{"formula": "Sr2Pt3O8", "sg": "C2/m", "xc": "DFT (r2SCAN)", "energy of formation [eV per atom]": -1.45}
{"formula": "MnSnF6", "sg": "R-3", "xc": "DFT (r2SCAN)", "largest atomic moment [μB]": 4.24, "magnetisation [T]": 0.00, "lead of parallel spins over the best other order [meV per magnetic atom]": -5}
{"formula": "Li5Cu9S9", "sg": "P3m1", "xc": "DFT-PBEsol", "volume [Å³ per atom]": 14.9}
{"formula": "AgFeS2", "sg": "I-42d", "xc": "r2SCAN+rVV10", "volume [Å³ per atom]": 20.4, "observed": "volume = 20.04 Å³/atom (diffraction)"}
{"formula": "LiMn2CuP2", "sg": "P-4m2", "xc": "hybrid DFT (HSE06)", "largest atomic moment [μB]": 4.14, "magnetisation [T]": 0.00}
{"formula": "Pr2AlRhO6", "sg": "R-3", "xc": "DFT (r2SCAN)", "remark": "4f levels left out", "computed band gap [eV]": 2.10}
{"formula": "GdRe4GeB", "sg": "Cmmm", "xc": "DFT (r2SCAN)", "energy of formation [eV per atom]": -0.26}
{"formula": "Si5As3H", "sg": "C2/m", "xc": "evGW0", "computed band gap [eV]": 1.89}